crystal  symmetry  case  functional  theoretical smallest direct gap [eV]  experiment
cubic antiperovskite INa3O  -  -  LC-ωPBE  8.706  -
potassium hydrosulfide  I4/m  -  SCAN0  5.528  -
LuO6Sc3  P3m1  -  DFT (r2SCAN)  4.426  -
magnesium germanium nitride  R3m  (10-10) plane strained biaxially by +1%  N12-SX  1.596  MgGeN2 (Pna21): band gap 4.28 eV (film, optical transmittance)
BiGaMg2O6  R3  -  AM05  1.550  -
CdMgSeTe  I212121  -  r2SCAN+D3(BJ)-ATM  1.848  -
Br6CdInRb  P312  -  DFT-LDA  2.486  -
bismuth sulfobromide  P21/m  -  HSE06+D3  2.623  BiSBr (Pnma): smallest direct gap 2.03 eV (film, photothermal deflection spectroscopy)